Crystal  Symmetry  System  Theory  Mean atomic volume [Å³/atom]  experiment
ordered Sb0.75As0.25Bi3  R3m  -  rev-vdW-DF2  35  -
C6H4BCl3N2Se  C2/m  external pressure of 1.5 GPa  r2SCAN+D3(BJ)  13  C6H4BCl3N2Se (C2/m) at ambient pressure: volume 14.43 Å³/atom (296 K, diffraction)
WMo2S2Se4  Cm  biaxial ε∥ = -1.2%, (001) plane  rev-vdW-DF2  19  -
Y4Au3Zn  P4/mmm  -3% biaxial strain in the (001) plane  PBEsol  22  -
Hf3Zr2CrN6  P2/m  +1% uniaxial deformation along [100]  PBEsol  11  -
CF4  C2/c  -  LDA  10  volume 13.28 Å³/atom (diffraction)
CdBH5  C2/c  -  PBEsol  10  -
MgHgSeTe  P3m1  -  PBEsol  31  -
CaGa4O7  C2/c  +1.5% uniaxial deformation along [010]  r2SCAN  14  unstrained CaGa4O7 (C2/c): volume 13.36 Å³/atom (diffraction)
SrMg2PbGe  I4mm  -  PET-MAD-S 1.6 (machine-learned potential)  26  -
MAX-phase Nb2GaC  -  -1% uniaxial deformation along [0001]  HSE06  14  -
Pd4In3Sn3  P-1  -  PBEsol  20  -
ordered BaI1.5Br0.5  P-3m1  -  optB88-vdW  39  -
TaMoCo5Ni  P4/mmm  -  PET-OMat-S (machine-learned potential)  12  -
TiSn3SSe7  P3m1  -1.5% biaxial strain in the (0001) plane  rVV10  25  -
Pb3Nb2TiO9  P-3m1  -  r2SCAN+rVV10  13  -
FePt3Ni8  P2/m  biaxial ε∥ = -3%, (100) plane  EAM (force field)  11  -
Ag2ZnAlTe4  C2  -  r2SCAN  30  -
Sr4Sb2Se  I4/mmm  -  PBEsol  38  -
Zr2TiCo2Si3  Cmc21  biaxial ε∥ = +1%, (001) plane  r2SCAN  15  -
Cu3AsS2Se2  Fmm2  +2.4% biaxial strain in the (100) plane  CHGNet 0.3.0 (machine-learned potential)  20  -
spinel MgTi2O4  -  -2.4% uniaxial deformation along [111]  PBEsol  11  -
NiRhAl4  Cmmm  -  PET-OMat-S (machine-learned potential)  14  -
ordered AlP0.8Sb0.2  R3m  +0.75% uniaxial deformation along [0001]  HSE06  22  -